crystal	symmetry	case	functional	result	measured
rubidium hexachlorotellurate(IV)	Fm-3m, cubic	on the lattice of Rb2TeBr6	vdW-DF-cx	calculated band gap 2.64 eV	unstrained Rb2TeCl6 (Fm-3m): optical gap = 2.38 eV (300 K, diffuse reflectance)
Au8Ag3	C2/m	-	PET-MAD-S 1.6 (machine-learned potential)	K_0 114 GPa	-
Cs2PbF2Cl4	I4/mmm, tetragonal	-	r2SCAN meta-GGA	formation energy per atom -1.92 eV atom⁻¹	-
V3GeSi5	I4mm, tetragonal	-	DFT (PBEsol)	near-Fermi-level density of states (DOS, window half-width ≈ 0.2 eV) 0.407 states/eV per atom	-